First-principles data

According to r2SCAN+rVV10, In3AsS6 (space group P-1) has a net spin moment of 0.0 μ_B/atom.

At the r2SCAN level, a (101) slab of BaO12Sr3Zr4 (space group #6) shows a surface energy σ of 1.2 J/m2.

At the Meep, on r2SCAN+U with the gap of HSE06 level, ZnNi9O10 (space group P-1) shows a WGP extinction ratio at 365 nm of 0.1 dB and a wire grid polarizer transmission (365 nm) of 96 %.

At the r2SCAN level, Hf5Rh2In4 (space group Pbam) shows a shear modulus of 63 GPa and a Young's modulus of elasticity of 163 GPa.

According to r2SCAN, AlFe8 (space group #139) has an ω_p,mid/ω_p,max (principal values) of 0.88, a fraction of incident solar radiation absorbed by a flat surface of 38 %, a visible light transmission (VLT) at 10 nm film thickness of 24 %, a Q_LSP (−ε′/ε″) at 250 nm of 0.66, a R at 250 nm of 52 % and a polarised reflectance contrast ΔR at 250 nm of 1 points.

At the r2SCAN level, Au2Si2Sm (space group #139) shows a K_0 of 125 GPa.

According to r2SCANh, HgS4Zn3 (space group #31) has a volume of 21 Å³/atom.

At the r2SCAN+rVV10 level, Ga5GeAs3Te (space group P1) shows a largest eigenvalue of κ_lat (r2SCAN, phonon BTE, T = 300 K) of 16.49 W/m·K.

At the r2SCAN level, a (11-3) slab of Hf7O16Zr (space group #2) shows a surface energy σ of 1.2 J/m2.

At the r2SCAN+rVV10 level, Sr3(SH)4S (space group C2) shows a formation energy from the elements of -1.3 eV atom⁻¹.

At the first-order quasi-harmonic phonons in HSE06 (with r2SCAN's k-mesh correction) level, ZrSiO4 (space group I41/amd) shows a HSE06 equilibrium volume at 300 K with phonon contributions of 10.96 Å³/atom and an absolute ratio of negative- to positive-Grüneisen mode contributions to thermal expansion at 300 K (HSE06) of 14 %. Experimentally, it has a volume of 10.91 Å³/atom (diffraction).

At the HSE06 level, O8Pb3Sn (space group #154) shows a computed E_g (direct) of 1.77 eV.

At the r2SCAN level, GeS3Tl2 (space group #2) (temperature: 600, carriers: holes, doping: 19) shows a hole mobility μ_h at 600 K along the second-highest-mobility axis (AMSET) of 2 cm² V⁻¹ s⁻¹, a relative contribution of polar optical phonons to hole scattering in the pure crystal at 600 K of 96 %, an inverse hole lifetime due to polar phonons in the impurity-free crystal at 600 K of 602.7 per ps, a hole mobility at p = 10¹⁹ cm⁻³ and 600 K (AMSET) of 2 cm² V⁻¹ s⁻¹, an AMSET electrical conductivity at 600 K for a hole concentration of 10¹⁹ cm⁻³ of 4 S/cm and a doping-optimised p-type AMSET power factor along the most favourable axis at 600 K of 9.3 μW/(cm K²).

At the HSE06 level, CaMgO2 (space group #166) shows a computed bandgap of 6.0 eV.

According to PBEsol, Al2Ru3Sc (space group #164) has a K_0 of 194 GPa.

According to strained cells' levels (r2SCAN, without spin-orbit coupling), half-Heusler ZrCoSb (space group F-43m) has a DP constant for holes of 1.6 eV.

According to r2SCAN, Ga3Na2Pd4 (space group #64) has a phonon-limited resistivity along the most conductive direction at 300 K of 19.88 uOhm cm.

At the r2SCAN level, perovskite KZnF3 (space group Pm-3m) shows a formation energy from the elements of -2.8 eV atom⁻¹.

According to r2SCAN with spin-orbit coupling, zincblende CdS has a r²SCAN band gap including spin–orbit coupling of 1.61 eV. In experiments on it, the band gap is 2.4 eV (sphalerite).

At the r2SCAN, harmonic level, rock-salt BaO (space group Fm-3m) shows a minimum optical phonon frequency at q = 0 (r2SCAN, imaginary given as negative) of 103 1/cm, a maximum Γ-point phonon frequency ω_max (r²SCAN, no non-analytic term correction) of 103 1/cm, a softest cell-doubling zone-boundary phonon in r2SCAN (imaginary frequencies given as negative) of 60 1/cm, a most negative vibrational frequency with the r2SCAN meta-GGA (0 if all frequencies are real) of 0 1/cm, a maximum phonon frequency (r2SCAN) of 404 1/cm and a ⟨ω_ph⟩ (r2SCAN) of 159 1/cm. Experimentally, it has a highest zone-centre phonon of 146 cm⁻¹ (infrared TO mode).

At the r2SCAN+rVV10 level, a (101) slab of CuO2Rb5S (space group #123) shows a surface energy σ of 0.3 J/m2.

According to r2SCAN, Hf2HgN (space group #194) has a volume of 17 Å³/atom.

According to HSE06, GeSSe (space group #24) has a computed E_g (direct) of 3.00 eV.

According to r2SCAN, Ag2GeHgS3Se (space group #8) has a volume of 24 Å³/atom.

According to r2SCAN+rVV10, Mg4TeSe2S (space group P63/mmc) has a computed E_g (direct) of 1.95 eV.

According to r2SCAN, a (100) slab of N2Ti5 (space group #15) has a work function of 3.9 eV.

At the r2SCAN+rVV10 level, a (11-24) slab of AgBaP (space group #194) shows a surface energy σ of 0.9 J/m2.

At the anisotropic Eliashberg theory in r2SCAN level, S4Sc5Se (space group #166) shows a superconducting transition temperature from anisotropic Eliashberg theory in r2SCAN, including any correction for spin-orbit coupling of 8.3 K.

According to r2SCAN, a (010) slab of CuHf4Pd (space group #65) has a work function of 4.3 eV.

At the DD-r2SCANH with spin-orbit coupling level, CdGaSSb (space group #160) shows a computed bandgap of 0.8 eV.

At the r2SCAN level, ThSi2-type BaGe2 shows a volume of 28 Å³/atom. When it is measured, the volume is 27.76 Å³/atom (diffraction).

At the r2SCAN level, Al5Mn24 (space group #217) shows a volume of 14 Å³/atom.